Simulation summary

Compound & Space group & System & Theory & Calculated band gap [eV] & measured \\
\hline
monoclinic PtZrS2Se2 & Pm & atomically thin sheet, 1 layer & HSE06@PBE & 1.14 & - \\
TiO2 & Pnma & (001) surface, 4.5 Å film & DFT (PBEsol) & 2.21 & bulk TiO2 (phase not stated): band gap 3.0 eV (bulk) \\
Pb3C2Ge & P3m1 & (11-20) surface, 4.0 Å film & DFT (PBE) & 0.50 & - \\
rock-salt CdS & Fm-3m & (110) surface, 17.2 Å film & hybrid DFT (HSE06) & 0.84 & bulk CdS (P63mc): band gap 2.5 eV \\
monoclinic HfWSe4 & Cm & - & r2SCAN+rVV10 & 0.00 & - \\
tetragonal tin dioxide (SnO2) & I-42d & (110)-oriented surface, 6.2 Å film & HSE06@PBE & 3.16 & bulk SnO2 (phase not stated): band gap 3.5 eV (before swift heavy ion irradiation) \\
monoclinic Nb2Ti4C3N3 & Pm & - & LAK & 0.00 & - \\
orthorhombic ordered Cd0.5Zn0.5O(100) surface & Pmn21 & 5.1 Å film & HSE06@PBE & 2.55 & - \\
monoclinic NiCoFe(100) surface & C2/m & 11.9 Å film & DFT-LDA & 0.00 & - \\
rhombohedral LaCsNF(11-20) surface & R3m & 7.7 Å film & PBE0@PBE & 2.20 & - \\
orthorhombic ordered Ta0.5Nb0.5As0.5P0.5(100) surface & Imm2 & 8.4 Å film & DFT (r2SCAN) & 0.00 & - \\
trigonal ordered CdS0.5Se0.5(11-20) surface & P3m1 & 8.6 Å film & HSE06@PBE & 2.46 & - \\